Calculated properties

crystal  symmetry  system  theory  result  experiment
Cu2ZnGeS2TeSe  P1, #1  -  HSE06  lattice parameter a 5.567 Å; unit cell dimension b 5.554 Å; c 6.808 Å; theoretical density 5.143 g/cm3; average nearest-neighbor distance ⟨dNN⟩ 2.345 Å; average nearest-neighbor distance around Te (CN = 4) 2.589 Å  -
CaAu2Si2  I4/mmm, #139  -  r2SCAN  lattice parameter a 4.332 Å; c 10.05 Å  a = 4.32, c = 10.02 Å (diffraction)
monoclinic Y2O3  C2/m, #12  -  r2SCAN  lattice parameter a 13.95 Å; unit cell dimension b 3.490 Å; c 8.614 Å; theoretical density 5.450 g/cm3; average nearest-neighbor distance ⟨dNN⟩ 2.234 Å; lattice parameter β (conventional cell) 100.2 °  a = 13.892, b = 3.494, c = 8.614 Å (synchrotron powder XRD, on the paper's own axes), density 5.43 g/cm³ (monoclinic)
ZrTiCoPd  P4mm, #99  -  r2SCAN  lattice parameter a 2.975 Å; c 7.016 Å; theoretical density 8.141 g/cm3; average nearest-neighbor distance ⟨dNN⟩ 2.617 Å; shortest nearest-neighbor distance 2.471 Å  -
FrRhF6  R-3, #148  substitutional O impurity at the F site, 1/18 substitution  r2SCAN  lattice parameter a 7.899 Å; c 8.103 Å; mean distance between the dopant and the closest atom 1.759 Å; lattice volume change on a per-atom basis -0.031 %  -
AgC4N3  Ima2  In substituting for Ag, 1 in 4  rVV10  lattice parameter a 7.906 Å; unit cell dimension b 10.22 Å; c 6.475 Å; average distance from the dopant site to its 3 nearest neighbors 2.755 Å; lattice volume change on a per-atom basis 6.412 %  -
KTlTe5  Cm  Ba substituting for K, 1 in 4  r2SCAN  lattice parameter a 11.24 Å; unit cell dimension b 8.971 Å; c 5.641 Å; average distance from the dopant site to its 9 nearest neighbors 3.668 Å; lattice volume change on a per-atom basis -1.125 %  -
ordered Ba0.5Ca0.5HfO3  Imm2, #44  -  r2SCAN  lattice parameter a 5.835 Å; unit cell dimension b 8.135 Å; c 5.790 Å  -
Ba2V2O7  C2/m, #12  -  r2SCAN  lattice parameter a 8.005 Å; unit cell dimension b 10.13 Å; c 5.052 Å; lattice parameter β (conventional cell) 99.84 °  -
NbW3Mo2  P4/mmm  Mn substituting for W (next to 8 W), 1 in 12  r2SCAN  lattice parameter a 3.173 Å; c 9.541 Å; average distance from the dopant site to its 8 nearest neighbors 2.747 Å; lattice volume change on a per-atom basis -0.630 %  -
ordered WS0.5Te1.5  Pmn21, #31  substitutional Cl impurity at the S site, 1/4 substitution  r²SCAN+rVV10  lattice parameter a 3.448 Å; unit cell dimension b 14.14 Å; c 5.956 Å; average distance from the dopant site to its 3 nearest neighbors 2.539 Å; lattice volume change on a per-atom basis 0.623 %  -
ordered GaP0.75As0.25  Pm, #6  substitutional S impurity at the P site (site 5 of 6), 1/12 substitution  r2SCAN  lattice parameter a 6.748 Å; unit cell dimension b 3.925 Å; c 12.89 Å; average distance from the dopant site to its 4 nearest neighbors 2.471 Å; lattice volume change on a per-atom basis 0.806 %  -
SiSe2  C2/m, #12  substitutional Te impurity at the Se site, 1/24 substitution  HSE06+D3  lattice parameter a 5.933 Å; unit cell dimension b 10.49 Å; c 5.877 Å; average distance from the dopant site to its 2 nearest neighbors 2.493 Å; lattice volume change on a per-atom basis 1.205 %  -
Pt2PdNi6  P42/mnm, #136  substitutional Mn impurity at the Pd site, 1/4 substitution  r2SCAN  lattice parameter a 7.702 Å; c 3.707 Å; average distance from the dopant site to its 12 nearest neighbors 2.615 Å; lattice volume change on a per-atom basis -0.337 %  -
MgTe2  Pnnm  -  r2SCAN  lattice parameter a 5.807 Å; unit cell dimension b 7.108 Å; c 4.440 Å  -
α-cristobalite SiO2  P41212, #92  substitutional P impurity at the Si site, 1/16 substitution  r2SCAN  lattice parameter a 4.995 Å; c 6.965 Å; average distance from the dopant site to its 4 nearest neighbors 1.537 Å; lattice volume change on a per-atom basis 0.999 %  -
Hf3AlC2 MAX phase  P63/mmc  -  r2SCAN  lattice parameter a 3.277 Å; c 19.60 Å  a = 3.28, c = 19.66 Å
Hf2Sn2Ge4SO15  Cm, #8  closely spaced impurity pair  PBEsol  lattice parameter a 9.433 Å; unit cell dimension b 12.56 Å; c 10.39 Å; minimum S–S separation 2.889 Å  -
PtZn7  Fm-3m, #225  substitutional Ni impurity at the Pt site, 1/4 substitution  r2SCAN  lattice parameter a 7.613 Å; average distance from the dopant site to its 12 nearest neighbors 2.641 Å; lattice volume change on a per-atom basis -1.403 %  -
YScN2  C2, #5  substitutional S impurity at the N site (site 1 of 3), 1/24 substitution  r2SCAN  lattice parameter a 5.811 Å; unit cell dimension b 10.05 Å; c 5.809 Å; average distance from the dopant site to its 6 nearest neighbors 2.550 Å; lattice volume change on a per-atom basis 1.958 %  -
Be4SeTe3  P-4m2  P substituting for Se, 1 in 8  r2SCAN  lattice parameter a 3.909 Å; c 11.06 Å; average distance from the dopant site to its 4 nearest neighbors 2.160 Å; lattice volume change on a per-atom basis -0.486 %  -
CeCr2CSi2  P4/mmm  -  PBEsol  lattice parameter a 3.941 Å; c 5.210 Å  a = 4.019, c = 5.29 Å (polycrystal, powder XRD)
Ta6Ga5  P63/mmc  -  r2SCAN  lattice parameter a 8.881 Å; c 5.445 Å  -
B1 InN  -  substitutional Ag impurity at the In site, 1/16 substitution  r2SCAN  lattice parameter a 4.662 Å; average distance from the dopant site to its 6 nearest neighbors 2.403 Å; lattice volume change on a per-atom basis 0.006 %  -